DFT (LDA) predicts that the (11-20) facet of lutetium scandium oxide (LuScO3) (No. 156) (t_film = 3.4 Å) has a calculated bandgap energy of 3.0 eV.
HSEsol predicts that a (11-20) film of Bi (about 14 Å thick) has a calculated bandgap energy of 0.0 eV.
PBE+D3(BJ) predicts that an ultrathin sheet of rhombohedral WS2 (5 layers thick) has a calculated bandgap energy of 0.9 eV. When WS2 (R3m) is measured, the optical gap is 2.0 eV (nanostructure, 1 layer, 295 K, photoluminescence).
hybrid DFT (HSE06) gives the (10-10) surface of wurtzite InAs (P63mc) (11.3 Å film) a calculated bandgap energy of 1.1 eV. When InAs (wurtzite, P63mc) is measured, the band gap is 0.44 eV (nanostructure, 300 K, polarized photocurrent spectroscopy).
PBEsol+D3 predicts that the (100) facet of calcium cadmium fluoride (CaCdF4) (No. 12) (t_film = 12.5 Å) has a calculated bandgap energy of 4.4 eV.
DFT (r2SCAN) gives the (110) surface of GeSiO4 (C2221) (10.0 Å film) a calculated bandgap energy of 4.5 eV.
DFT (r2SCAN) predicts that the (100) facet of nickel silicide (NiSi) (No. 59) (t_film = 7.4 Å) has a calculated bandgap energy of 0.0 eV. Measurements on bulk NiSi (Pnma) find a band gap of 0 eV (metallic, no gap).
hybrid DFT (HSE06) predicts that the Hg2Zn3S4Se (010) surface (No. 44) (t_film = 7.9 Å) has a calculated bandgap energy of 1.9 eV.
DFT-PBEsol predicts that the B1 CsBr (001) surface (t_film = 7.2 Å) has a calculated bandgap energy of 4.3 eV. When bulk CsBr (Pm-3m) is measured, the band gap is 7.3 eV.
WC predicts that 3C-SiC has a calculated bandgap energy of 1.3 eV. Experimentally, it has a band gap of 2.36 eV (3C, approximate).
DFT-PBE predicts that Al2NP (R3m) has a calculated bandgap energy of 0.0 eV.
DFT-PBE predicts that CoAl2 intermetallic (No. 139) has a calculated bandgap energy of 0.0 eV.
DFT-PBEsol predicts that the (001) surface of Ru2Rh (C2/c) (6.4 Å film) has a calculated bandgap energy of 0.0 eV.
DFT-PBE gives the (11-20) facet of scandium aluminum oxide (ScAlO3) (No. 161) (t_film = 10.2 Å) a calculated bandgap energy of 3.8 eV.
PBE+D3(BJ) predicts that the tetragonal MgH2 (100) surface (t_film = 13.5 Å) has a calculated bandgap energy of 3.3 eV.
PBE0@PBE gives the (001) surface of BiS2 (C2/m) (22.0 Å film) a calculated bandgap energy of 2.5 eV. As measured, BiS2 (monoclinic high-pressure phase, C2/m) has a band gap of 1.1 eV (powder, UV-Vis-NIR spectroscopy).